Computed values

When face-centered cubic platinum is calculated with DFT-PBE, the volume is 16 Å³/atom. Experiment gives it a volume of 15.09 Å³/atom (diffraction).

When CoRhNi2Cu2 (space group No. 25) (1 + 1 superlattice) is calculated with DFT-PBEsol, the volume is 11 Å³/atom.

When ordered HgTe0.5Se0.5 (space group No. 156) (2 + 2 superlattice) is calculated with DFT-PBE, the volume is 34 Å³/atom.

We ran SevenNet-l3i5 (machine-learned potential) on half-Heusler LuPtBi and found that its volume is 25 Å³/atom.

We ran EAM (force field) on TiAu (space group No. 187) (3 + 3 superlattice) and found that its volume is 18 Å³/atom. When TiAu (Pm-3m) is measured, the volume is 17.23 Å³/atom (diffraction).

We ran r2SCAN+D3(BJ) on HfCl4 (space group P2/c) (remark: doubtful) and found that its volume is 27 Å³/atom. Experimentally, it has a volume of 27.35 Å³/atom (diffraction).

We ran PET-OMAD-S (machine-learned potential) on AlAg (space group No. 123) (1 + 1 superlattice) and found that its volume is 16 Å³/atom. In experiments on AlAg (R-3m), the volume is 17.18 Å³/atom (diffraction).

We ran DFT-PBE on In2B2N2SbAs (space group No. 160) (1 + 1 superlattice) and found that its volume is 17 Å³/atom.

We ran GFN1-xTB (tight binding) on GaAlAsP (space group No. 25) (3 + 3 superlattice) and found that its volume is 22 Å³/atom.

We ran DFT (LDA) on NbWS2Te2 (space group P3m1) and found that its volume is 21 Å³/atom.

We ran SevenNet-0 (machine-learned potential) on Sr2ZrTiO6 (space group No. 123) (2 + 2 superlattice) and found that its volume is 14 Å³/atom.

We ran PBE+D3(BJ) on WMoSe2S2 (space group No. 156) (4 + 4 superlattice) and found that its volume is 19 Å³/atom.

When ordered AlAs0.5P0.5 (space group No. 156) (3 + 3 superlattice) is calculated with GFN1-xTB (tight binding), the volume is 22 Å³/atom.

We ran MACE-MPA-0 (machine-learned potential) on cubic perovskite AlLaO3 and found that its volume is 11 Å³/atom. In the lab, it shows a volume of 11.11 Å³/atom (diffraction).

When ZnPbHg2S2Te2 (space group P3m1) (3 + 3 superlattice) is calculated with DFT-r2SCAN, the volume is 31 Å³/atom.